DFT results

crystal	space group	experiment	theory	incompressibility [GPa]
otavite (cadmium(II) carbonate)	No. 167	bulk modulus = 98 GPa (powder, 295 K, X-ray P-V data to 7.3 GPa)	r2SCAN meta-GGA	106
In4Sr3	No. 71	-	r2SCAN meta-GGA	30
SrBaOTe	No. 129	-	r²SCAN+rVV10	44
Al2Ga3Mg2	No. 2	-	r2SCAN meta-GGA	60
GaNi3Ta2	No. 194	-	r2SCAN meta-GGA	220
Cr3CoIr4	I4/mmm	-	r2SCAN meta-GGA	247
Zr2GaTe4	No. 12	-	r²SCAN+rVV10	29
WCu2O4	No. 2	-	r2SCAN meta-GGA	60
Ni8MnMg3	No. 160	-	r2SCAN meta-GGA	143
ZrRu5Al4	P4/mmm	-	r2SCAN meta-GGA	211
AlZn4Ag5	No. 123	-	r2SCAN meta-GGA	109
YBiRu2O7	Imma	-	r2SCAN meta-GGA	188
AuHfSi	No. 12	-	r2SCAN meta-GGA	164
CuNb3N	No. 63	-	r2SCAN meta-GGA	222
Sn4PdRh3	No. 6	-	r2SCAN meta-GGA	123
Ti4InC2Bi	No. 187	-	r2SCAN meta-GGA	130